Calculated properties

| Formula | Symmetry | Case | measured | Method | Remark | Result |
|---|---|---|---|---|---|---|
| AgK<sub>2</sub>Cs<sub>3</sub>Sb<sub>2</sub> | #166 | (0001) biaxial strain, ε = -3% | - | HSE06 | - | lattice constant a 6.108 Å; lattice constant c 30.01 Å; density 4.256 g/cm³; mean distance to the nearest neighbour 3.316 Å; shortest distance from K to its first shell of neighbours 3.618 Å; longest distance from K to its first shell of neighbours 3.823 Å |
| AlLuMgO<sub>4</sub> | #74 | under uniaxial strain of +1% in the [010] direction | - | r²SCAN | - | lattice constant a 5.965 Å; lattice constant b 6.337 Å; lattice constant c 8.569 Å; density 5.952 g/cm³; mean distance to the nearest neighbour 1.986 Å; shortest distance from Al to its first shell of neighbours 1.919 Å |
| AlBP<sub>2</sub> | #31 | - | - | r²SCAN | - | lattice constant a 3.470 Å; lattice constant b 6.316 Å; lattice constant c 5.733 Å; density 2.636 g/cm³; mean distance to the nearest neighbour 2.075 Å |
| corundum-type V<sub>2</sub>O<sub>3</sub> | #167 | - | a = 4.952, c = 14.003 Å (corundum, single crystal, metallic phase), density 4.87 g/cm³ (293 K) | r²SCAN | - | lattice constant a 4.973 Å; lattice constant c 14.01 Å; density 4.976 g/cm³; mean distance to the nearest neighbour 1.970 Å |
| LaRh2B2N | I4/mmm | - | - | r²SCAN | - | lattice constant a 3.901 Å; lattice constant c 9.923 Å; density 8.364 g/cm³; mean distance to the nearest neighbour 1.922 Å |
| Ga<sub>2</sub>ZnGeN<sub>4</sub> | #121 | (001) biaxial strain, ε = +3% | - | r²SCAN | - | lattice constant a 4.667 Å; lattice constant c 8.574 Å; density 5.930 g/cm³; mean distance to the nearest neighbour 1.923 Å; shortest distance from N to its first shell of neighbours 1.877 Å; longest distance from N to its first shell of neighbours 2.064 Å |
| CdCu<sub>2</sub>SiSSe<sub>3</sub> | #8 | under uniaxial strain of -0.8% in the [100] direction | - | HSE06 | - | lattice constant a 7.947 Å; lattice constant b 8.052 Å; lattice constant c 6.712 Å; density 5.110 g/cm³; mean distance to the nearest neighbour 2.296 Å; shortest distance from Cd to its first shell of neighbours 2.578 Å |
| PdCo<sub>5</sub> | #164 | - | - | r²SCAN | - | lattice constant a 2.551 Å; lattice constant c 12.38 Å; density 9.547 g/cm³; mean distance to the nearest neighbour 2.478 Å; shortest distance from Co to its first shell of neighbours 2.455 Å; longest distance from Co to its first shell of neighbours 2.658 Å |
| Ga2AlPAs2 | P3m1 | +1.5% biaxial strain in the (0001) plane | - | r²SCAN | - | lattice constant a 4.019 Å; lattice constant c 9.634 Å; density 4.279 g/cm³; mean distance to the nearest neighbour 2.423 Å; shortest distance from Ga to its first shell of neighbours 2.376 Å; longest distance from Ga to its first shell of neighbours 2.461 Å |
| SnTe | #62 | (100) biaxial strain, ε = -1% | unstrained SnTe (Fm-3m): density 6.5 g/cm³ | r2SCAN+rVV10 | - | lattice constant a 12.28 Å; lattice constant b 4.376 Å; lattice constant c 4.722 Å; density 6.450 g/cm³; mean distance to the nearest neighbour 2.948 Å; shortest distance from Te to its first shell of neighbours 2.948 Å |
| Bi4SeTe5 | R-3m | - | - | r2SCAN+rVV10 | - | lattice constant a 4.347 Å; lattice constant c 62.22 Å; density 7.597 g/cm³; mean distance to the nearest neighbour 3.077 Å; shortest distance from Se to its first shell of neighbours 3.103 Å; longest distance from Se to its first shell of neighbours 3.103 Å |
| CrFe2Pd2 | I4/mmm | at 1.5 GPa | - | r²SCAN | doubtful | lattice constant a 2.703 Å; lattice constant c 18.56 Å; density 9.221 g/cm³; mean distance to the nearest neighbour 2.625 Å; shortest distance from Cr to its first shell of neighbours 2.620 Å; longest distance from Cr to its first shell of neighbours 2.703 Å |
| FeB-type ZrGe | - | - | - | r²SCAN | - | lattice constant a 7.103 Å; lattice constant b 3.917 Å; lattice constant c 5.407 Å; density 7.234 g/cm³; mean distance to the nearest neighbour 2.700 Å |
| ZnSiPSb | #9 | (001) biaxial strain, ε = +1.5% | - | r²SCAN | - | lattice constant a 8.218 Å; lattice constant b 8.223 Å; lattice constant c 6.772 Å; density 4.420 g/cm³; mean distance to the nearest neighbour 2.383 Å; shortest distance from Si to its first shell of neighbours 2.287 Å |
| TaTlK<sub>2</sub>Se<sub>4</sub> | #121 | - | - | r²SCAN | - | lattice constant a 8.038 Å; lattice constant c 7.971 Å; density 5.026 g/cm³; mean distance to the nearest neighbour 2.732 Å; shortest distance from Se to its first shell of neighbours 2.407 Å; longest distance from Se to its first shell of neighbours 2.407 Å |
| HgCdBe<sub>2</sub>Te<sub>4</sub> | #82 | - | - | HSE06 | - | lattice constant a 6.146 Å; lattice constant c 11.84 Å; density 6.248 g/cm³; mean distance to the nearest neighbour 2.549 Å |
| CIN | #160 | external pressure of 2 GPa | CIN (hexagonal, R3m) at ambient pressure: a = 6.87, c = 6.02 Å | HSE06+D3 | - | lattice constant a 6.405 Å; lattice constant c 5.779 Å; density 3.710 g/cm³; mean distance to the nearest neighbour 1.437 Å; shortest distance from C to its first shell of neighbours 1.157 Å; longest distance from C to its first shell of neighbours 1.157 Å |
| Hf3Zn2In | P4/mmm | - | - | r²SCAN | - | lattice constant a 3.039 Å; lattice constant c 12.29 Å; density 11.43 g/cm³; mean distance to the nearest neighbour 2.891 Å |
| ordered Si<sub>0.5</sub>Ge<sub>0.5</sub> | #164 | - | - | HSE06 | - | lattice constant a 3.907 Å; lattice constant c 6.454 Å; density 3.921 g/cm³; mean distance to the nearest neighbour 2.395 Å; shortest distance from Ge to its first shell of neighbours 2.413 Å; longest distance from Ge to its first shell of neighbours 2.419 Å |
| Mg2Zn3S2Se3 | R3m | - | - | r²SCAN | - | lattice constant a 4.000 Å; lattice constant c 49.21 Å; density 3.987 g/cm³; mean distance to the nearest neighbour 2.423 Å |
| ordered Mg<sub>0.5</sub>Zn<sub>0.5</sub>Se | #115 | (001) biaxial strain, ε = +2.25% | - | r²SCAN | - | lattice constant a 4.186 Å; lattice constant c 5.664 Å; density 4.142 g/cm³; mean distance to the nearest neighbour 2.509 Å; shortest distance from Mg to its first shell of neighbours 2.566 Å; longest distance from Mg to its first shell of neighbours 2.566 Å |
| Ba2Sc2O5 | P4/mmm | at 9 GPa | - | HSE06 | - | lattice constant a 4.061 Å; lattice constant c 7.956 Å; density 5.626 g/cm³; mean distance to the nearest neighbour 2.172 Å; shortest distance from Ba to its first shell of neighbours 2.674 Å; longest distance from Ba to its first shell of neighbours 3.022 Å |
| rhombohedral BiFeO3 | R3c | -1% uniaxial strain along [0001] | unstrained BiFeO3 (R3c): a = 5.578, c = 13.865 Å (powder XRD), density 8.4 g/cm³ | HSE06 | - | lattice constant a 5.583 Å; lattice constant c 13.84 Å; density 8.339 g/cm³; mean distance to the nearest neighbour 2.005 Å; shortest distance from Bi to its first shell of neighbours 2.241 Å; longest distance from Bi to its first shell of neighbours 2.537 Å |
| In<sub>2</sub>Ba | #74 | (001) biaxial strain, ε = -1.5% | - | r²SCAN | - | lattice constant a 5.198 Å; lattice constant b 8.481 Å; lattice constant c 8.727 Å; density 6.335 g/cm³; mean distance to the nearest neighbour 3.197 Å; shortest distance from Ba to its first shell of neighbours 3.532 Å |
| SiC | #187 | external pressure of 3 GPa | SiC (4H, P63mc) at ambient pressure: density 3.2 g/cm³ | r2SCAN+rVV10 | - | lattice constant a 3.068 Å; lattice constant c 6.350 Å; density 2.572 g/cm³; mean distance to the nearest neighbour 1.771 Å; shortest distance from Si to its first shell of neighbours 1.771 Å; longest distance from Si to its first shell of neighbours 1.771 Å |
| SrGa2P2 | R-3m | - | - | r²SCAN | - | lattice constant a 3.919 Å; lattice constant c 25.25 Å; density 4.287 g/cm³; mean distance to the nearest neighbour 2.565 Å; mean distance from Ga to its 4 nearest neighbours 2.447 Å |
| ordered Sn<sub>0.125</sub>Ge<sub>0.125</sub>Si<sub>0.75</sub> | #111 | - | - | r²SCAN | - | lattice constant a 5.604 Å; lattice constant c 5.611 Å; density 3.391 g/cm³; mean distance to the nearest neighbour 2.406 Å; shortest distance from Ge to its first shell of neighbours 2.420 Å; longest distance from Ge to its first shell of neighbours 2.420 Å |
| CoYLa | #71 | - | - | r²SCAN | - | lattice constant a 3.619 Å; lattice constant b 7.234 Å; lattice constant c 11.94 Å; density 6.092 g/cm³; mean distance to the nearest neighbour 2.681 Å; shortest distance from Co to its first shell of neighbours 2.608 Å |
| Ga<sub>2</sub>InN<sub>2</sub>As | #156 | external pressure of 5 GPa | - | r²SCAN | - | lattice constant a 3.516 Å; lattice constant c 8.746 Å; density 6.335 g/cm³; mean distance to the nearest neighbour 2.021 Å; shortest distance from As to its first shell of neighbours 2.309 Å; longest distance from As to its first shell of neighbours 2.579 Å |
| Pd | Fm-3m | +0.75% biaxial strain in the (111) plane | unstrained Pd (Fm-3m): density 12 g/cm³ (at STP); unstrained Pd (fcc, Fm-3m): a = 3.89 Å (298 K) | r²SCAN | - | lattice constant a 3.918 Å; density 11.76 g/cm³; mean distance to the nearest neighbour 2.756 Å; shortest distance from Pd to its first shell of neighbours 2.756 Å; longest distance from Pd to its first shell of neighbours 2.784 Å; strain normal to the (111) plane -0.789 % |
| ordered In₀.₅Ga₀.₂₅Al₀.₂₅Sb₀.₇₅As₀.₂₅ | P1, triclinic | -1% biaxial strain in the (001) plane | - | r²SCAN | - | lattice constant a 6.181 Å; lattice constant b 6.183 Å; lattice constant c 7.623 Å; density 5.317 g/cm³; mean distance to the nearest neighbour 2.588 Å; shortest distance from Al to its first shell of neighbours 2.475 Å |
| Cs3NaMoWO8 | P3m1 | - | - | HSE06 | - | lattice constant a 6.422 Å; lattice constant c 8.298 Å; density 4.647 g/cm³; mean distance to the nearest neighbour 2.093 Å |